Simulation summary

Within MS2, monoclinic NaSbS2 (C2/c) is found to have a calculated direct band gap of 1.03 eV. In the lab, NaSbS2 (alloy, Fm-3m) shows a smallest direct gap of 2.0 eV (film, optical absorption).
Within optB88-vdW, AlCl3 (C2/m, monoclinic) is found to have a calculated energy band gap of 5.00 eV.
chalcopyrite AgAlTe2 was studied in OFR2, where its E_form equals -0.37 eV per atom.
hauerite (MnS2) (Pa-3) was studied in optB86b-vdW, where its average volume per atom equals 13.9 Å³ per atom. When it is measured, the volume is 18.76 Å³/atom (diffraction).
Within HSE06+D3, baddeleyite (ZrO2) is found to have an isotropic shear modulus of 98.8 GPa, a Young's modulus of a randomly oriented polycrystal of 249 GPa, a ν_iso of 0.260, a stiffness matrix element C11 of 316 GPa, a stiffness matrix element C12 of 177 GPa and a stiffness matrix element C13 of 72.5 GPa. Experiment gives it a shear modulus of 97 GPa (baddeleyite), a Young's modulus of 241 GPa (monoclinic) and a Poisson's ratio of 0.3 (monoclinic, ceramic).
KB3O5 (P21/c) was studied in MS2, where its average volume per atom equals 12.1 Å³ per atom.
Within revPBE+D3, La4FeSb2Se10 (Pbcm) (remark: D3 may have made this false; in its own antiferromagnetic order) is found to have a total magnetic moment per atom of 0.00 μB per atom.
antifluorite Be2C was studied in r²SCAN, where its E_form equals -0.29 eV per atom. In the lab, it shows a formation enthalpy of -27.06 kcal/mol, or -0.3911 eV/atom (298 K).
RbInS2 (C2/c, monoclinic) (structure relaxed with r2SCAN+rVV10) was studied in G0W0@r2SCAN, plus r2SCAN's shift by spin-orbit coupling, where its calculated energy band gap equals 3.93 eV.
Within BLYP, Li2ZrF6 (P-31m, trigonal) (remark: the highest polar mode's) is found to have a TO(Γ) frequency of 467 cm-1.
C15 PrPt2 was studied in GGA-PBE, where its lattice parameter a equals 7.834 Å. In the lab, PrPt2 (Fd-3m) shows a = 7.709 Å.
Within SCAN, C15 LuRh2 (Fd-3m, cubic) is found to have an E_form of -0.83 eV per atom.
Li2In2SiSe6 (Cc, monoclinic) (structure relaxed with r2SCAN+rVV10) was studied in CAM-B3LYP, where its calculated direct band gap equals 5.05 eV. Experiment gives Li2In2SiSe6 (Cc) a band gap of 2.54 eV (powder).
Within rVV10, olivine LiFePO4 is found to have a Fe spin moment of 3.28 μB. In the lab, LiFePO4 (Pnma) shows an ordered moment of 4.09 μB (olivine, orthorhombic, for Fe, quoted from earlier work).
Within HSE06+D3, epsilon-Cu3Sn (Cmcm, orthorhombic) is found to have a lattice parameter a of 5.279 Å, a lattice constant b of 47.553 Å and a cell length c of 4.279 Å. As measured, it has a = 5.52, b = 47.79, c = 4.333 Å (293 K, diffraction, on the paper's own axes).
AgPd(IO3)3 (P-1, triclinic) was studied in optB88-vdW, where its calculated direct band gap equals 1.55 eV.
Sm2Ti2O5S2 (I4/mmm) was studied in BLYP, where its E_form equals -2.99 eV per atom.
Within PBE0, α-NiS (P6_3/mmc, hexagonal) is found to have a bulk modulus K of 109 GPa. Measurements on NiS (P63/mmc) find a bulk modulus of 156 GPa (NiAs type, isothermal, powder XRD).
NaCrSi2O6 (C2/c, monoclinic) was studied in optB86b-vdW (remark: in its own antiferromagnetic order), where its total magnetic moment per atom equals 0.00 μB per atom.
Within r2SCAN+D3, γ'-MoC (P63/mmc) is found to have a bulk modulus K of 356 GPa.
γ-Si3N4 (Fd-3m) was studied in revTPSS, where its average volume per atom equals 8.3 Å³ per atom. Experimentally, Si3N4 (P63/m) has a volume of 10.39 Å³/atom (150 K, diffraction).
CsMnBr3 (P6_3/mmc, hexagonal) was studied in MS2, where its Mn spin moment equals 4.44 μB. Experimentally, it has an ordered moment of 3.5 μB (CsNiCl3 type, for Mn, 4.5 K).
CeIn3 (Pm-3m) was studied in BEEF-vdW, where its Ce spin moment equals 1.01 μB. Experimentally, it has an ordered moment of 0.65 μB (AuCu3 type, for Ce).
Tl4CdI6 (P4/mnc) (on the r2SCAN+rVV10 structure) was studied in G0W0@PBE, where its calculated direct band gap equals 3.03 eV. In experiments on it, the band gap is 2.8 eV (direct).
TeI4 (I41/amd) was studied in optB86b-vdW, where its average volume per atom equals 41.6 Å³ per atom.
trirutile CoSb2O6 was studied in HSE06, corrected for spin-orbit coupling, where its calculated energy band gap equals 2.00 eV. In experiments on it, the optical gap is 1.82 eV (powder, UV-visible spectroscopy).
Within revPBE+D3, Ba2ZnV2O8 (P2_1/c, monoclinic) is found to have a calculated direct band gap of 3.49 eV.
Within r2SCANh, InBr (Cmcm, orthorhombic) is found to have an electronic part of the relative permittivity (εel) of 6.41. In the lab, it shows an electronic permittivity of 6.5.
rocksalt MgS was studied in RPBE, where its lattice parameter a equals 5.281 Å. Experiment gives it a = 5.19 Å (cF8).
Ni2ZrSn (Fm-3m, cubic) was studied in BLYP, where its average volume per atom equals 16.5 Å³ per atom. Measurements on it find a volume of 15.38 Å³/atom (diffraction).
Within GGA-PBEsol, γ-AgI is found to have an electronic part of the relative permittivity (εel) of 5.57. In experiments on it, the electronic permittivity is 4.9 (zincblende).
Pb3Bi(PO4)3 (Cc, monoclinic) (geometry: r2SCAN) was studied in B3LYP, where its calculated energy band gap equals 5.48 eV.